Calculated properties

CaRhP [P4₂/mmc, #131] | r²SCAN | mean atomic volume: 23.0 Å3/atom
elemental nitrogen (N) [Cmcm, #63] | r²SCAN+D3(BJ) | mean atomic volume: 19.4 Å3/atom
HfTiW₂Si₂ [Amm2, #38] | GGA-PBEsol | mean atomic volume: 15.5 Å3/atom
TaTiCo₂ [Pmmm, #47], ordered variant in P4/mmm | SevenNet-0 (machine-learned potential) | mean atomic volume: 13.9 Å3/atom
B20 cobalt monogermanide [P2₁3, #198] | PET-OMat-S (machine-learned potential) | mean atomic volume: 12.5 Å3/atom
A15 trichromium silicide, (001) biaxial strain, ε = +3% | AM05 | mean atomic volume: 11.5 Å3/atom; vs expt.: unstrained Cr3Si (Pm-3n): volume 11.81 Å³/atom (diffraction)
Ni₃Co [P6₃/mmc, #194], (0001) biaxial strain, ε = +2.4% | PET-OMat-S (machine-learned potential) | mean atomic volume: 11.2 Å3/atom
YScTi4Co2 [Pm] | r²SCAN | mean atomic volume: 17.8 Å3/atom
rock-salt indium monoarsenide [Fm3̄m, #225] | r²SCAN+rVV10 | mean atomic volume: 22.7 Å3/atom; vs expt.: InAs (F-43m): volume 27.79 Å³/atom (diffraction)
Hf₆AlGaN₂ [Amm2, #38], under uniaxial strain of -0.8% in the [001] direction | BEEF-vdW | mean atomic volume: 16.6 Å3/atom
Mn₂SiGe [P2₁, #4] | PET-OMat-S (machine-learned potential) | mean atomic volume: 12.6 Å3/atom
MgGeO3 [P21/m] | HSE06+D3 | mean atomic volume: 12.1 Å3/atom; vs expt.: MgGeO3 (C2/c): volume 10.88 Å³/atom (293 K, diffraction)
La₃TeO₃ [R3̄, #148] | r²SCAN | mean atomic volume: 23.6 Å3/atom
PbSnZn₂Se₄ [R3m, #160] | DFT-LDA | mean atomic volume: 22.5 Å3/atom
Ba₃FeTa₂O₉ [P3̄m1, #164], (0001) biaxial strain, ε = +3% | GGA-PBEsol | mean atomic volume: 14.0 Å3/atom
Zr₂TiVS₈ [P3̄m1, #164], at p = 1 GPa | DFT-LDA | mean atomic volume: 18.2 Å3/atom
PdAl₂ [Fm3̄m, #225], (110) biaxial strain, ε = -1.5% | MEAM (force field) | mean atomic volume: 15.5 Å3/atom
FePd3Au [Cmcm] | HISS | mean atomic volume: 15.5 Å3/atom
In₂ZrSe₃ [P2₁/m, #11] | rev-vdW-DF2 | mean atomic volume: 27.2 Å3/atom
Ga₈As₇Sb [I4̄2m, #121] | MACE-MPA-0 (machine-learned potential) | mean atomic volume: 24.4 Å3/atom
Ni5B2 [Cmmm], no spin | GGA-PBEsol | mean atomic volume: 9.0 Å3/atom
Al2CO [R-3m] | r²SCAN | mean atomic volume: 9.9 Å3/atom
GaAlAs2 [Cm] | GGA-PBEsol | mean atomic volume: 22.8 Å3/atom
niobium monotelluride (NbTe) [P6₃/mmc, #194], (112̄0) biaxial strain, ε = +2% | GGA-PBEsol | mean atomic volume: 23.0 Å3/atom